SiGe [Imm2, No. 44] by PET-MAD-S 1.6 (machine-learned potential) → cell volume per atom 21.4 Å³/atom
SnGe [P63/mmc] by GFN1-xTB (tight binding) (remark: doubtful: it relaxed to a cell whose proportions differ from the given one's by over 8%) → cell volume per atom 21.4 Å³/atom
CsCl-type NiAl by PBEsol → cell volume per atom 11.7 Å³/atom; vs lab value: volume 11.96 Å³/atom (diffraction)
Li$_2$BiAsF$_{12}$ [P-1, No. 2] by PBE+D3 → cell volume per atom 12.8 Å³/atom
bcc Fe [Im-3m, No. 229] by LAK (remark: doubtful) → cell volume per atom 12.6 Å³/atom; vs lab value: volume 11.78 Å³/atom (diffraction)
BiPd [P6$_3$/mmc, No. 194], uniaxial strain ∥ [1-100]: +2.4% by PW91 → cell volume per atom 23.7 Å³/atom; vs lab value: unstrained BiPd (P63/mmc): volume 22.04 Å³/atom (diffraction)
Al2NP [P3m1], +1% biaxial strain in the (0001) plane by AM05 → cell volume per atom 15.2 Å³/atom
MoC$_2$ [P6$_2$22, No. 180] by r2SCAN → cell volume per atom 8.8 Å³/atom
NbPO5 [C2/c] by PBEsol → cell volume per atom 12.9 Å³/atom; vs lab value: NbPO5 (P4/n): volume 11.97 Å³/atom (diffraction)
La2TaNbO8 [C2], -0.75% biaxial strain in the (100) plane by PET-OMat-S+D3(BJ) (machine-learned potential) → cell volume per atom 13.7 Å³/atom
Pt$_3$Cu [Pmmm, No. 47] by PBE → cell volume per atom 14.8 Å³/atom
Ti4GeSi3 [R3] by PBE → cell volume per atom 15.6 Å³/atom